Simulation summary

With HSEsol, we obtain for MgCr$_{2}$O$_{4}$ (space group Cmcm, No. 63) a spin moment of Cr of 2.37 μB. When MgCr2O4 (I41/amd) is measured, the ordered moment is 2.08 μB (for Cr, neutron diffraction). With vdW-DF2, we obtain for LuCd$_{4}$O(BO$_{3}$)$_{3}$ (space group Cm, No. 8) a lattice constant a of 8.117 Å, a lattice constant b of 16.165 Å, a lattice constant c of 3.542 Å and a cell angle β of 99.99 degrees. With PBE+D3, we obtain for AgAlTe2 (space group I-42d) a volume of 30.0 Å³/atom. In experiments on it, the volume is 29.31 Å³/atom (diffraction). With r2SCAN+rVV10 with independent particles and G0W0's gap, where absorption reaches 1 per μm, we obtain for InBr (space group Cmcm, No. 63) (after r2SCAN+rVV10 structural relaxation) (remark: by direct transitions alone, 0.43 eV above the indirect gap) a calculated optical gap of 2.28 eV. In the lab, InBr (Cmcm) shows a band gap of 2.13 eV (single crystal, 2 K, wavelength-modulated absorption). Calculations on spinel CdCr$_{2}$O$_{4}$ with r2SCAN+D3 yield a formation energy of -2.15 eV/atom. With r2SCAN+D4, we obtain for CsCl-type ZrIr a spin moment of Ir of 0.00 μB. With optB86b-vdW, we obtain for millerite (NiS) a net magnetic moment of 0.00 μB/atom. Calculations on cubic CaZrO$_{3}$ with HSE06 yield a formation energy of -3.24 eV/atom. When CaZrO3 (Pnma) is measured, the formation enthalpy is -1776 kJ/mol (powder, 298.15 K, hydrofluoric acid solution calorimetry). Calculations on CrF$_{3}$ (space group R-3c, No. 167) with revPBE yield a lattice constant a of 5.236 Å and a lattice constant c of 13.400 Å. Experimentally, CrF3 (R-3c) has a = 4.989, c = 13.219 Å (VF3 type). Calculations on vacancy-ordered layered perovskite Cs$_{3}$Bi$_{2}$Br$_{9}$ with rVV10 yield a formation energy of -1.27 eV/atom. With PET-OMat, harmonic, on a structure that the potential relaxed and DFT didn't, we obtain for NiO (space group Fm-3m, No. 225) a TO phonon at Γ of 329 cm⁻¹. As measured, it has a zone-centre TO phonon of 400 cm⁻¹ (298 K, green NiO, infrared). Calculations on ThOS (space group P4/nmm, No. 129) with r2SCAN yield a lattice constant a of 3.977 Å and a lattice constant c of 6.772 Å. Experiment gives it a = 3.973, c = 6.733 Å (PbFCl type, single crystal). With optB86b-vdW, we obtain for chalcopyrite CdSnP$_{2}$ (space group I-42d, No. 122) a longitudinal speed of sound of 4.56 km/s, a transverse speed of sound of 2.44 km/s and a Debye temperature of 272 K. Measurements on it find a Debye temperature of 264 K (chalcopyrite). With revTPSS, we obtain for CsDyCdSe$_{3}$ (space group Cmcm, No. 63) a volume of 31.7 Å³/atom. When it is measured, the volume is 31.00 Å³/atom (153 K, diffraction). With PBE, we obtain for EuSe$_{2}$ (space group I4/mcm, No. 140) a calculated band gap of 0.00 eV. With optB86b-vdW, we obtain for CsCl-type TiNi a volume of 13.3 Å³/atom. Measurements on TiNi (P21/m) find a volume of 13.70 Å³/atom (diffraction). Calculations on LaVO4 (space group P21/c) with BEEF-vdW yield a formation energy of -3.06 eV/atom. With r2SCAN, we obtain for L12 Ni$_{3}$Si a net magnetic moment of 0.00 μB/atom. With G₀W₀@r2SCAN, we obtain for Sr$_{2}$CuO$_{2}$Cl$_{2}$ (space group I4/mmm, No. 139) (r2SCAN-optimized structure) (remark: by VASP) a calculated band gap of 1.71 eV. Measurements on it find an optical gap of 2.0 eV (roughly, at the peak of the charge-transfer exciton, at an unstated temperature, from the optical absorption spectrum). Calculations on HoAu$_{3}$ (space group Pmmn, No. 59) with PBE yield a lattice constant a of 5.037 Å, a lattice constant b of 6.178 Å and a lattice constant c of 5.136 Å. When it is measured, a = 4.966, b = 6.06, c = 5.086 Å (diffraction, on the paper's own axes). With PBE, we obtain for double perovskite Sr$_{2}$AlNbO$_{6}$ a static dielectric constant of 31.1. Experiment gives Sr2AlNbO6 (Fm-3m) a static permittivity of 18.7 (polycrystal, 90 K, capacitance bridge). With DD-r2SCANH with spin-orbit coupling, we obtain for Mg2GeSe4 (space group Pnma) (on the r2SCAN structure) a calculated band gap of 2.73 eV. Experiment gives it a band gap of 2.02 eV (orthorhombic, single crystal). With BEEF-vdW, we obtain for Ba3Sr2Ti5O15 (space group C2/m) a volume of 12.8 Å³/atom. Calculations on Cs$_{2}$HgSe$_{2}$ (space group Pbam, No. 55) with PBE+D3 yield a volume of 40.7 Å³/atom. In experiments on it, the volume is 39.83 Å³/atom (100 K, diffraction).